Compound & Space group & System & Method & Remark & Result & experiment \\
\hline
C3 Si2 Ti1 & I$\bar{4}$m2 & neutral carbon-on-silicon antisite defect (CSi), 54-atom cell, from the pure elements & PBE & - & formation energy 4.05 eV & - \\
NiZnInBi & P3m1 & (11-20) surface, 4.3 Å film & AM05 & doubtful & electronic DOS in a window of about ±0.2 eV centered on the Fermi energy 0.837 states/eV per atom & - \\
WMoS2Te2 & P3m1 & P substituting for S (next to 3 W), 1 in 8 & PBE+D3(BJ) & - & cell length a 3.333 Å; unit-cell edge length c 12.60 Å; average bond length at the dopant site (3 nearest neighbors) 2.416 Å; volumetric strain based on volume per atom -0.669 % & - \\
rocksalt scandium nitride & - & neutral scandium vacancy (VSc), 32-atom cell & AM05 & doubtful: the moment doesn't fit the electron count, so bands are partly filled on this k-mesh & net μ$_{spin}$ per cell 0.893 μB; maximum atom-resolved spin moment 0.078 μB & - \\
CaF$_2$ (calcium fluoride) & Fm$\bar{3}$m & sulfur at the fluorine position (SF), 1 in 32 & r2SCAN+rVV10 & - & substitution energy E$_{sub}$ 7.63 eV & - \\
(110) B2 CoFe surface & Pm$\bar{3}$m & 6.0 Å film & PBE & - & avg. NN distance r$_{NN}$ 2.434 Å; distance between the top and bottom atomic planes of the slab 4.057 Å; min. internuclear distance 2.397 Å & - \\
(110) Mo2 W1 surface & I4/mmm & 4.4 Å film & r2SCAN & - & γ$_{surf}$ 3.03 J m⁻² & - \\
ordered AlP$_{0.5}$Sb$_{0.5}$ & R3m & - & PBE & - & cell volume per atom 25.3 Å3/atom & - \\
S1 Se1 W1 & P$\bar{3}$m1 & - & PBE+D3(BJ) & - & cell volume per atom 18.6 Å3/atom & - \\
CdZnTe2 & P3m1 & (11-20) surface, 11.0 Å film & r2SCAN+D3(BJ) & - & EA 3.48 eV & - \\
orthorhombic platinum monogermanide & - & - & PBEsol & - & enthalpy of formation -0.52 eV/atom & formation enthalpy = -91 kJ/mol, or -0.47 eV per atom (by direct synthesis calorimetry) \\
LuIn3 & Pm-3m & (111) surface, 10.4 Å film & BLYP & doubtful & electronic DOS in a window of about ±0.2 eV centered on the Fermi energy 0.500 states/eV per atom & - \\
(11$\bar{2}$0) ordered Mg$_{0.5}$Zn$_{0.5}$O surface & R$\bar{3}$m & 6.1 Å film & SevenNet-l3i5+D3(BJ) (machine-learned potential) & - & γ$_{surf}$ 2.06 J m⁻² & - \\
(0001) Ga1 Mo1 Si1 surface & P3$_2$12 & 11.0 Å film & PBE & - & theoretical E$_g$ 0.00 eV & - \\
ordered In$_{0.375}$Ga$_{0.625}$N & P3m1 & cadmium at the gallium position (CdGa) (site 3 of 5), 1 in 15 & PBEsol & - & substitution energy E$_{sub}$ 3.19 eV & - \\
titanium dioxide(B) & C2/m & nitrogen at the oxygen position (NO) (site 3 of 4), 12.5% N & HSE06 & - & theoretical E$_{LUMO}$ − E$_{HOMO}$ 1.819 eV; net μ$_{spin}$ per cell 1 μB; maximum atom-resolved spin moment 0.607 μB & - \\
TiN (titanium nitride) & - & (001) surface plane, 14.7 Å film & PBE & doubtful: it includes the strain energy of another functional's geometry & γ$_{surf}$ 1.17 J m⁻² & - \\
ordered PtGe$_{0.5}$Si$_{0.5}$ & - & (100) thin film, about 7 Å thick (on the ordered crystal's own axes) & PBEsol & - & electronic DOS in a window of about ±0.2 eV centered on the Fermi energy 0.389 states/eV per atom & - \\
Pd1 S5 Se1 Ta2 & Cm & two-dimensional crystal, 2 layers & LDA & - & cleavage energy E$_{cl}$ 0.37 J m⁻² & - \\
(110) Ga1 In1 Pt1 surface & F$\bar{4}$3m & 6.6 Å film & PBE & - & γ$_{surf}$ 0.81 J m⁻² & - \\
ordered Na$_{0.5}$Li$_{0.5}$FeAs & P4mm & phosphorus at the arsenic position (PAs) (site 2 of 2), 1 in 8 & PBE & - & substitution energy E$_{sub}$ -0.66 eV & - \\
WMo3SeTe7 & P3m1 & Sb substituting for Te (site 4 of 7), 14.3% Sb & rVV10 & doubtful & net μ$_{spin}$ per cell 0.337 μB; maximum atom-resolved spin moment 0.200 μB & - \\
NaKCl2 & R-3m & (11-20) surface, 10.6 Å film & PBE & - & avg. NN distance r$_{NN}$ 2.855 Å; distance between the top and bottom atomic planes of the slab 8.748 Å; min. internuclear distance 2.699 Å & - \\
ordered In$_{0.2}$Ga$_{0.8}$Sb & Cm & - & PBEsol & - & cell volume per atom 29.8 Å3/atom & - \\
Ba2 Bi1 Ca1 N1 & P4/mmm & - & PET-OMAD-S (machine-learned potential) & - & arithmetic mean of the Voigt and Reuss shear moduli 30.40 GPa; polycrystalline Young's modulus (Hill) 72.39 GPa; highest phonon frequency at q = 0 for the cell used in the calculation 189.9 cm^-1; ν (Hill average) 0.191; polycrystalline longitudinal sound velocity 3.651 km/s; v$_t$ (polycrystal) 2.257 km/s & - \\
Cu2 Ge2 La1 & I4/mmm & neutral germanium vacancy (VGe), 25-atom cell & r2SCAN & - & electronic DOS in a window of about ±0.4 eV centered on the Fermi energy 0.337 states/eV per atom & - \\
ordered SnMo$_{0.5}$W$_{0.5}$O$_5$ & Pm & - & PBEsol & - & electron effective mass 1.61 m₀ & - \\
Bi1 In2 Pd2 & P3m1 & lead at the indium position (PbIn) (site 4 of 4), 8.33% Pb & r2SCAN & - & cell length a 4.617 Å; unit-cell edge length c 11.97 Å; average bond length at the dopant site (6 nearest neighbors) 2.875 Å; volumetric strain based on volume per atom 1.090 % & - \\
Co2 Sb1 & P4/nmm & neutral oxygen at an interstitial site (O$_\text{i}$), 24-atom cell, Co-rich & AM05 & doubtful: it includes the strain energy of another functional's geometry & formation energy 1.12 eV & - \\
BiSbTe3 & - & neutral Te vacancy (next to 1 Bi and 2 Sb) in a sheet, 20-atom cell & HSEsol & doubtful & EA 4.44 eV & - \\
(11$\bar{2}$0) ordered In$_{0.5}$Ga$_{0.5}$P$_{0.5}$As$_{0.5}$ surface & R3m & 8.1 Å film & PBEsol & - & EA 3.97 eV & - \\
SrSi$_2$ (strontium disilicide) & P4$_3$32 & (001) surface plane, 6.5 Å film & optB86b-vdW & doubtful: it includes the strain energy of another functional's geometry & γ$_{surf}$ 1.02 J m⁻² & - \\